First-principles data

[PBEsol+SOC] CaCrMnP₂ [I-4m2]: electronic density of states near the Fermi level (within about 0.2 eV) = 0.575 states/eV per atom, largest single-site spin moment (m_max) = 1.672 μ_B, maximum magnitude of the site-projected orbital moment = 0.023 μ_B
[optB88-vdW] MoVC [I-42d], on the lattice of TiVC: electronic density of states near the Fermi level (within about 0.4 eV) = 0.753 states/eV per atom
[PET-OMAD-S+D3(BJ) (machine-learned potential)] BaYAgTe₃ [Cmcm]: volume per atom = 29.3 Å3/atom [experiment: volume 31.42 Å³/atom (diffraction)]
[WC] Rb₂ScGaBr₆ [R-3] (remark: without LO-TO splitting): ω_max(Γ) = 225 cm-1
[r²SCAN] ordered Ta₃Mo₀.₅W₁.₅ [Amm2] (remark: without LO-TO splitting): ω_max(Γ) = 216 cm-1
[HSE06] CaInVF₆ [P312], -1.5% uniaxial strain along [0001]: lowest ω_opt(Γ) (< 0 if imaginary) = 51.68 cm-1
[r²SCAN] Ca₆Mg₂O [Fm-3m]: K_0 = 30 GPa
[PET-OMat-S (machine-learned potential)] NbZnCu₄ [F-43m]: K_0 = 138 GPa
[PBEsol] TlMgInI₂Br₄ [C2]: lowest ω_opt(Γ) (< 0 if imaginary) = 26.01 cm-1, one-third of the trace of the high-frequency dielectric tensor = 4.444, isotropically averaged refractive index n(λ → ∞) = 2.108
[HSE06] NbW₂AlN₄ [P3m1]: formation enthalpy = -0.49 eV per atom
[SevenNet-l3i5 (machine-learned potential)] YCrSi [P4/nmm] (remark: not the ground state): formation enthalpy = -0.43 eV per atom
[r²SCAN] calcium hexafluorotitanate [Fm-3m]: a = 8.241 Å, mass density = 2.396 g/cc, mean nearest-neighbour (NN) spacing = 1.918 Å, minimum first-shell distance around F = 1.870 Å, maximum distance from F to its first-shell neighbors = 1.870 Å
[PBEsol] Al6P2AsSb3 [P3m1]: formation enthalpy = -0.25 eV per atom
[AK13] In₂Ga₃As₂Sb₃ [Imm2]: calculated minimum vertical band gap = 0.323 eV
[optB88-vdW] HfSH₂ [R-3m]: volume per atom = 12.0 Å3/atom
[r²SCAN] MoNi₂Al [P4/mmm]: elastic-constant Debye temperature T_D = 501.9 K